Calculated properties

Y2C6Te3 in P-3m1, no. 164 was studied in DFT-r2SCAN, where its mean atomic volume equals 21.6 Å³/atom.
CeRh3B in Pm-3m was studied in DFT-PBE, where its mean atomic volume equals 15.2 Å³/atom. In experiments on CeRh3B (Pm-3m), the volume is 14.56 Å³/atom (diffraction).